Compound  Symmetry  Case  Functional  Remark  Result  experimental value
WMoAgAl5  P4/mmm  -  optB88-vdW  -  density of states N(E) averaged over approximately E<sub>F</sub> ± 0.2 eV 0.191 states/eV per atom  -
Ge<sub>3</sub>N<sub>8</sub>Si<sub>3</sub>  No. 146  under uniaxial strain of -1.5% in the [0001] direction  GGA-PBEsol  -  CBM effective mass 0.38 m_0  -
Ge<sub>3</sub>W<sub>5</sub>  No. 193  -  GGA-PBE  -  density of states N(E) averaged over approximately E<sub>F</sub> ± 0.4 eV 0.718 states/eV per atom  -
O<sub>2</sub>Ti  No. 136  at the lattice parameters of SnO<sub>2</sub>  PET-OMat-S (machine-learned potential)  -  min. optical phonon freq. at Γ (imag. as negative) -345.4 cm^-1  -
GeO<sub>8</sub>Si<sub>2</sub>Sn  No. 44  +2% equibiaxial strain in (010), other strain components zero  GGA-PBEsol  -  CBM effective mass 0.27 m_0  -
litharge (OPb)  -  -1.5% (001) biaxial strain  PBE+D3(BJ)  -  strain energy per atom 3.258 meV/atom; average in-plane normal stress (+ tensile, − compressive) -1.719 GPa  -
PtS<sub>5</sub>SeSn<sub>2</sub>  No. 156  -  PBE+D3(BJ)  -  CBM effective mass 0.38 m_0  -
S<sub>7</sub>SeSn<sub>5</sub>Zn<sub>3</sub>  No. 156  -  GGA-PBE  -  average volume per atom 29.7 Å³ per atom  -
AsNPSb  No. 156  at the lattice parameters of InSbNP  r²SCAN  -  density of states N(E) averaged over approximately E<sub>F</sub> ± 0.2 eV 0.335 states/eV per atom; avg. Fermi velocity v<sub>F</sub> 4.703 10⁵ m/s  -
ZnGeH6  Imma  -  PET-OMat-S (machine-learned potential)  without LO-TO splitting  ω<sub>max</sub>(Γ) 1592 cm^-1  -
anti-CdCl2-type Cs2O  R-3m  at 1.5 GPa  PBE0  -  calculated band-gap energy 3.21 eV  Cs2O (R-3m) at ambient pressure: band gap = 1.65 eV (powder, 4.2 K, optical absorption)
B<sub>4</sub>Rh<sub>5</sub>  No. 194  under uniaxial strain of +1% in the [11-20] direction  GGA-PBEsol  -  density of states N(E) averaged over approximately E<sub>F</sub> ± 0.4 eV 0.328 states/eV per atom; strain energy per atom 0.611 meV/atom; uniaxial stress (tension positive) 1.982 GPa  -
covellite CuS  -  under uniaxial strain of +3.6% in the [0001] direction  r2SCAN+D3(BJ)  -  average volume per atom 16.9 Å³ per atom  unstrained CuS (P63/mmc): volume = 17.01 Å³/atom (diffraction)
tausonite (O<sub>3</sub>SrTi)  -  -  LDA  -  cell parameter a 3.862 Å; density 5.291 g/cm^3; average nearest-neighbor distance ⟨d<sub>NN</sub>⟩ 2.091 Å; minimum first-shell distance around Sr 2.731 Å; largest Sr–ligand distance in the first coordination shell 2.731 Å  a = 3.905 Å (cubic perovskite, single crystal, XRD), density = 5.123 g/cm³ (298 K)
As<sub>4</sub>Ga<sub>5</sub>P  No. 160  +1% (0001) biaxial strain  GGA-PBEsol  -  calculated smallest valence-to-conduction band gap at the same k-point 0.306 eV  unstrained As4Ga5P (alloy, F-43m): band gap = 1.62 eV (300 K)
MgZnO2  R-3m  -3% uniaxial strain along [0001], other dimensions held  GGA-PBEsol  -  calculated band-gap energy 2.78 eV  Mg0.5Zn0.5O (alloy): band gap = 4.5 eV (film, metastable solid solution)